DFT results

| Compound | Symmetry | System | Theory | Remark | Result | measured |
|---|---|---|---|---|---|---|
| Ba2CdTeO6 | I4/m | - | r2SCAN+rVV10 | - | calculated band-gap energy 2.00 eV | band gap 3.3 eV (powder, diffuse reflectance) |
| Dy2CrO6 | C2/c | - | r²SCAN | - | heat of formation -3.04 eV/atom | - |
| PtRuP8F24 (110) surface | C2 | - | r2SCAN+rVV10 | perhaps lowered by a distortion | specific surface energy 0.09 J m⁻² | - |
| TlSe2 | I4/mcm | - | r²SCAN | - | crystal density 7.14 g/cm³; cohesive energy (E_coh) 2.59 eV/atom; N(EF) 0.807 per eV per atom | - |
| BeTe | P63mc | (21-30) surface | r2SCAN+rVV10 | - | specific surface energy 0.60 J m⁻² | - |
| VWNi2B2 | Pmn2_1 | hydrogen interstitial | r²SCAN | - | binding energy (BE) of one additional H atom -0.85 eV; volume change on inserting one H atom 2.3 Å^3; M_tot(host cell + one H atom) − M_tot(host cell) 0.00 μB | - |
| Pd4B | Fdd2 | - | r²SCAN | - | modulus of rigidity 47 GPa; modulus of elasticity 130 GPa | - |
| BaSrSc6Ti2Os6Sb2 | P4mm | - | phonons alone in r2SCAN, at 300 K | - | electron mean free path λ at room temperature (r2SCAN) 9.6 nm | - |
| Zr20PbBiSb12N2 | P31m | - | r²SCAN | - | bulk elastic modulus 105 GPa | - |
| wurtzite zinc(II) sulfide | P6_3mc | - | r2SCAN+rVV10 | - | heat of formation -0.97 eV/atom | ZnS (sphalerite, F-43m): formation enthalpy -202.9 kJ/mol, or -1.051 eV/atom (298 K) |
| TaMoGaB3 | Cmcm | neutral Ga vacancy | r²SCAN | - | vacancy-induced change in total magnetic moment 0.00 μB | - |
| hafnium trisulphide (HfS3) | P2_1/m | - | r2SCAN+rVV10 | - | heat of formation -1.39 eV/atom | - |
| Ag3Al5S9 | C2 | - | r2SCAN+rVV10 | - | V/N 21.1 Å³/atom | - |
| CuBe2GaTe4 | I-4 | (102) surface | r²SCAN | - | specific surface energy 0.41 J m⁻² | - |
| Ni3Si5P | P3m1 | - | r²SCAN | - | V/N 13.2 Å³/atom | - |
| Be2InTaN4 | I-42m | - | r2SCAN+rVV10 | - | heat of formation -0.85 eV/atom | - |